DFT results

We ran PBEsol+SOC on AuCuSc10 in I4/mmm, No. 139 and found that its magnetization M is 0.24 μB per atom. We ran PBEsol+D3 on B1 magnesium selenide (uniaxial strain ε = -0.75% along [111]) and found that its volume is 20.2 Å³/atom. When barium titanium sulfide (BaTiS3) in R-3c, No. 167 is calculated with MACE-MPA-0 (machine-learned potential), the enthalpy of formation is -1.61 eV/atom. When MgSiAs2 (I-42d) is measured, the optical gap is 1.83 eV (at an unstated temperature). We ran DD-r2SCANH on chalcopyrite magnesium silicon arsenide and found that its computed E_g is 1.95 eV. When Cd3BiBr2Cl in Pm is calculated with HSE06, the computed E_g is 0.71 eV. When AgCo2Ni3 in P4/mmm, No. 123 (+0.75% biaxial strain parallel to (001)) is calculated with PBEsol+DMFT, the largest lasting magnetic moment of any d shell in the paramagnetic regime is 1.324 Bohr magnetons, the maximum instantaneous local moment of a d shell is 1.764 Bohr magnetons and the quasiparticle mass enhancement factor m*/m_b is 3.220. When P4Ru6Ti in P-6m2, No. 187 is calculated with r2SCAN, the volume is 13.4 Å³/atom. We ran HSE06 on MgBiS2Br in C2/m and found that its CBM effective mass is 0.41 m_0.